DFT results

Calculations on In₂Al₃N₅ in R-3m (uniaxial [11-20] strain of +1%) with GGA-PBEsol (remark: without LO-TO splitting) yield a highest zone-center phonon frequency of 712 cm-1. With GGA-PBEsol, we obtain for MoP in P-6m2 (+1.5% biaxial strain in the (11-20) plane) a density of states within about 0.2 eV of the Fermi level of 0.392 states/eV per atom, a mean Fermi velocity of 6.207 10⁵ m/s, an energy relative to the unstrained cell of 9.394 meV/atom and a mean in-plane stress, positive in tension of 7.050 GPa. With r²SCAN, we obtain for Pb2IrBiO6 in R-3 a density of states within about 0.2 eV of the Fermi level of 0.515 states/eV per atom, a shear modulus (Hill average) of 44.96 GPa, a Young's modulus (Hill average) of 119.8 GPa, a Poisson's ratio (Hill average) of 0.332, a longitudinal speed of sound in a polycrystal of 4.133 km/s and a transverse speed of sound in a polycrystal of 2.074 km/s. With r²SCAN+SOC, we obtain for A15 Nb₃Sb ((110)-plane biaxial strain: +2.4%, cell clamped out of plane) a computed band gap of 0.00 eV. In experiments on unstrained Nb3Sb (A15, Pm-3n), the band gap is 0 eV (a metal, no gap). With HISS, we obtain for Au5Ge in C2/m (remark: doubtful: it relaxed to a cell whose proportions differ from the given one's by over 8%) a computed band gap of 0.00 eV. Calculations on HfN in P6₃/mmc with PET-OMat-S (machine-learned potential) yield a volume of 11.7 Å³/atom. In the lab, HfN (Fm-3m) shows a volume of 11.53 Å³/atom (diffraction). With r²SCAN, we obtain for MgSc₂GeN₄ in I-42m a volume of 13.2 Å³/atom. Calculations on SrIrO6I in P312 with BLYP yield an elastic constant C33 of 79.14 GPa, an elastic constant C44 of 33.22 GPa, a Poisson's ratio (Hill average) of 0.285, a longitudinal speed of sound in a polycrystal of 4.604 km/s, a transverse speed of sound in a polycrystal of 2.524 km/s and an elastic Debye temperature of 332.0 K. Calculations on InGa3Al3P7 in R3m with GGA-PBEsol (remark: doubtful) yield a mean electronic relative permittivity of 9.705, a mean lattice thermal conductivity at 300 K of 27.46 W/(m K), a lattice thermal conductivity across the c axis at 300 K of 33.47 W/(m K), a lattice thermal conductivity along the c axis at 300 K of 15.45 W/(m K), a mean lattice thermal conductivity at 300 K with a single isotope of each element of 28.05 W/(m K) and a long-wavelength refractive index (mean over directions) of 3.115. With HSEsol, we obtain for Al₅P₂As₂Bi in R3m ((0001)-plane biaxial strain: -1.5%, cell clamped out of plane) a computed band gap of 0.00 eV. With r²SCAN, we obtain for Lu₃S₄ in C2/m a volume of 22.4 Å³/atom. With r²SCAN, we obtain for Mg₂Si₂P₃Bi in C2 a mean distance from Si to its 3 nearest neighbours of 2.272 Å. With PET-OMat-S+D3(BJ) (machine-learned potential), we obtain for In₃AlBi₄ in P-43m a shear modulus (Hill average) of 14.50 GPa, a Young's modulus (Hill average) of 38.27 GPa, an elastic constant C11 of 46.56 GPa, an elastic constant C12 of 29.76 GPa, an elastic constant C44 of 20.89 GPa and a Poisson's ratio (Hill average) of 0.320. With MACE-MPA-0 (machine-learned potential), we obtain for Pb4SnTe5 in R-3m (remark: without LO-TO splitting) a highest zone-center phonon frequency of 139 cm-1. Calculations on ScVB₄ in P6/mmm with MS-B86bl yield a volume of 8.9 Å³/atom. With PET-OMat-S (machine-learned potential), we obtain for MgHgZn₂Te₄ in R3m a formation energy of -0.48 eV/atom.